Eu3GaO6 (Cmc21): theory against experiment

### Volume
| source | value | notes |
|---|---|---|
| experiment | 14.07 Å³/atom | diffraction |
| r2SCAN meta-GGA | 14.09 Å³/atom | calculated |